{"compound": "MgAlLuO4", "space_group": "I4mm", "method": "DFT (PBE)", "atomic volume [Å³/atom]": 11.2}
{"compound": "Rb2FeZnF6", "space_group": "R3m", "method": "PBE+U", "atomic volume [Å³/atom]": 15.9}
{"compound": "4H-metallic silver", "system": "(0001) biaxial strain, ε = +1.2%", "method": "vdW-DF-cx", "atomic volume [Å³/atom]": 17.3, "experiment": "unstrained Ag (P63/mmc): volume 18.04 Å³/atom (diffraction)"}
{"compound": "KLaZr2O6", "space_group": "I-42m", "method": "DFT (PBE)", "atomic volume [Å³/atom]": 14.1}
{"compound": "PdPt3SiGe3", "space_group": "Pm", "method": "DFT (PBEsol)", "atomic volume [Å³/atom]": 15.8}
{"compound": "elemental silicon clathrate VIII", "system": "at p = 0.5 GPa", "method": "DFT (PBE)", "atomic volume [Å³/atom]": 22.3, "experiment": "Si (Fd-3m) at ambient pressure: volume 20.02 Å³/atom (298 K, diffraction)"}
{"compound": "Ca6Sb3Br2Cl", "space_group": "P31m", "method": "r2SCAN meta-GGA", "atomic volume [Å³/atom]": 35.7}
{"compound": "Dy2Fe3Ga2Ge3", "space_group": "Ibam", "method": "DFT (PBE)", "atomic volume [Å³/atom]": 16.4}
{"compound": "TlBiI4", "space_group": "Cmmm", "method": "revPBE+D3(BJ)", "atomic volume [Å³/atom]": 47.0}
{"compound": "SbNbP2Br2", "space_group": "P-6m2", "method": "PBE+D3(BJ)", "atomic volume [Å³/atom]": 21.2}
{"compound": "WC-type NbN", "space_group": "P-6m2", "method": "PET-OMAD-S (machine-learned potential)", "atomic volume [Å³/atom]": 10.7, "experiment": "volume 10.44 Å³/atom (diffraction)"}
{"compound": "ordered Ta0.5Nb0.5VO5", "space_group": "P4", "system": "ε_[001] = +0.8%, uniaxial", "method": "SevenNet-0 (machine-learned potential)", "atomic volume [Å³/atom]": 14.1}
{"compound": "CdSiN2", "space_group": "R3m", "system": "-0.5% biaxial strain in the (0001) plane", "method": "DFT (PBEsol)", "atomic volume [Å³/atom]": 12.0}
{"compound": "Cu2ZnSnSe4", "space_group": "I-42m", "system": "+2.4% biaxial strain in the (001) plane", "method": "DFT (PBE)", "atomic volume [Å³/atom]": 24.4, "experiment": "unstrained Cu2ZnSnSe4 (I-42m): volume 22.93 Å³/atom (diffraction)"}
{"compound": "GeSi5", "space_group": "P3m1", "method": "r2SCAN meta-GGA", "atomic volume [Å³/atom]": 20.5}
{"compound": "ordered In0.5Ga0.5Se0.5Te0.5", "space_group": "Cm", "system": "(100) biaxial strain, ε = +0.75%", "method": "PBE+D3(BJ)", "atomic volume [Å³/atom]": 29.7}
{"compound": "alpha-zirconium", "space_group": "P6_3/mmc", "method": "EAM (force field)", "atomic volume [Å³/atom]": 23.4, "experiment": "volume 23.28 Å³/atom (diffraction)"}
{"compound": "high quartz (silicon(IV) oxide)", "system": "at p = 4 GPa", "method": "non-SCC DFTB (tight binding)", "atomic volume [Å³/atom]": 12.7, "experiment": "SiO2 (P6222) at ambient pressure: volume 13.23 Å³/atom (diffraction)"}
{"compound": "Ga2AlPAs2", "space_group": "P3m1", "method": "PW91", "atomic volume [Å³/atom]": 22.7}
{"compound": "ordered Hf0.4Ti0.6N", "space_group": "C2/m", "system": "ε_[001] = +1.5%, uniaxial", "method": "DFT (PBE)", "atomic volume [Å³/atom]": 10.6}
{"compound": "Ru5Pt3Ag2", "space_group": "Cmmm", "system": "ε_[100] = +3%, uniaxial", "method": "CHGNet 0.3.0 (machine-learned potential)", "remark": "doubtful: it relaxed to a cell whose proportions differ from the given one's by over 8%", "atomic volume [Å³/atom]": 15.4}
{"compound": "ordered Ge0.25Si0.75", "space_group": "P2/m", "method": "GFN1-xTB (tight binding)", "atomic volume [Å³/atom]": 22.6}
{"compound": "manganese monoselenide (MnSe)", "space_group": "P6_3/mmc", "method": "DFT (PBEsol)", "remark": "not the ground state; doubtful", "atomic volume [Å³/atom]": 17.2, "experiment": "MnSe (P63mc): volume 24.70 Å³/atom (diffraction)"}
{"compound": "Zr3Al3C5", "space_group": "P6_3/mmc", "method": "SevenNet-l3i5 (machine-learned potential)", "atomic volume [Å³/atom]": 12.3}
{"compound": "InGaBSb3", "space_group": "Imm2", "method": "PET-MAD-S 1.6 (machine-learned potential)", "atomic volume [Å³/atom]": 26.7}
{"compound": "HfGe2SiO8", "space_group": "C222", "method": "DFT (PBE)", "atomic volume [Å³/atom]": 11.1}
{"compound": "dichlorotrisulfane (S3Cl2)", "space_group": "P2_1/c", "method": "SevenNet-l3i5+D3(BJ) (machine-learned potential)", "atomic volume [Å³/atom]": 22.9}
{"compound": "chalcopyrite silver aluminium diselenide", "system": "(110) biaxial strain, ε = +1.5%", "method": "PET-MAD-S 1.6 (machine-learned potential)", "atomic volume [Å³/atom]": 25.0, "experiment": "unstrained AgAlSe2 (I-42d): volume 23.83 Å³/atom (diffraction)"}
{"compound": "fcc copper", "method": "r2SCAN meta-GGA", "atomic volume [Å³/atom]": 11.5, "experiment": "volume 11.49 Å³/atom (180 K, diffraction)"}
{"compound": "WReSSe3", "space_group": "P3m1", "method": "PBE+D3(BJ)", "atomic volume [Å³/atom]": 19.1}
{"compound": "Ba2HfPbO6", "space_group": "I4/m", "method": "DFT (PBEsol)", "atomic volume [Å³/atom]": 14.9}
{"compound": "In2B4As3P3", "space_group": "Amm2", "method": "PBE+D3(BJ)", "atomic volume [Å³/atom]": 18.0}